Calculated properties

crystal, symmetry, system, theory, remark, result, lab value
CdZn2Te3, P3m1, -, GGA-PBE, -, volume 32 Å³/atom, -
6H-ZnS, "P6₃mc, hexagonal", "substitutional aluminum on the zinc site (Al_Zn) (site 2 of 3), substituted fraction x = 1/18", PBE+D3(BJ), -, calculated widest gap near the Fermi level 2.293 eV; calculated gap between filled and empty levels 0.000 eV, "undoped ZnS (6H, P63mc): band gap = 3.84 eV"
Co₆NiPdSi₈, "R3, rhombohedral", -, PET-OMat-S (machine-learned potential), -, formation energy -0.5 eV/atom, -
chalcopyrite AgAlTe₂, -, -, GGA-PBE, -, volume 31 Å³/atom, volume = 29.31 Å³/atom (diffraction)
Si₃C, -, "(11-20) slab, thickness ≈ 8 Å, Sn substituted for the outermost Si", GGA-PBE, -, density of states within about 0.2 eV of the Fermi level 0.267 states/eV per atom, -
PbCdTe₂, "R3m, rhombohedral", -, PBE+D3, doubtful: it includes the strain energy of another functional's geometry, formation energy -0.2 eV/atom, -
beta-NiS (11-20), -, 18.8 Å thick, DFT-LDA, -, surface energy 1.0 J/m2, -
ordered K₀.₈Na₀.₂Cl (100), "C2/m, monoclinic", 6.4 Å thick, PBE+D3(BJ), -, ionization energy 5.0 eV, -
Hg2Zn3S4Se, R3m, "(11-20) surface, 4.0 Å film", HSE06 hybrid DFT, -, electron affinity 3.5 eV, -
InGaSe2, P63mc, -, HSE06@PBE, -, calculated band gap 1.1 eV, -
LaBC (100), "I4mm, tetragonal", 8.0 Å thick, r²SCAN+SOC, -, ionization energy 1.9 eV, -
ordered In₀.₆Al₀.₄As (11-20), "R3m, rhombohedral", 6.3 Å thick, r2SCAN meta-GGA, -, ionization energy 5.3 eV, -
Fe₃C, -, "(100) slab, thickness ≈ 8 Å, Ru substituted for the outermost Fe", r2SCAN meta-GGA, -, density of states within about 0.2 eV of the Fermi level 0.614 states/eV per atom; spin polarisation near the Fermi level -23.15 %; largest spin moment on one atom 3.002 μB, -
InGa2Al3Sb6, C2, -, PBE+D3, doubtful: it includes the strain energy of another functional's geometry, formation energy -0.2 eV/atom, -
ordered CdSe₀.₅Te₀.₅, "P3m1, trigonal", "substitutional arsenic on the tellurium site (As_Te), substituted fraction x = 1/9", MACE-MPA-0 (machine-learned potential), -, substitution energy 0.9 eV, -
MoSeTe, "Pmn2₁, orthorhombic", -, r2SCAN meta-GGA, doubtful: it includes the strain energy of another functional's geometry, formation energy -0.5 eV/atom, -